Simulation summary

CoAuAg₂ [R3m] by PBEsol+DMFT => highest long-lived on-site d-electron moment in the paramagnetic (PM) phase 1.712 μB, largest instantaneous d-shell magnetic moment 1.897 μB
cadmium metastannate [P2₁/m] by HSE12 => computed Eg^dir 2.914 eV; vs lab value: CdSnO3 (Pnma): band gap 3.0 eV (powder)
NaB₂NbO₆ [R-3] by G0W0+BSE => binding energy of the lowest zero-momentum exciton 1.460 eV, energy of the lowest optically active exciton 4.701 eV, refractive index at λ = 589 nm from the Bethe–Salpeter equation 1.898
Mg₂AlNbO₆ [I4/m] by MACE-MPA-0 (machine-learned potential) => ΔEf -2.69 eV atom⁻¹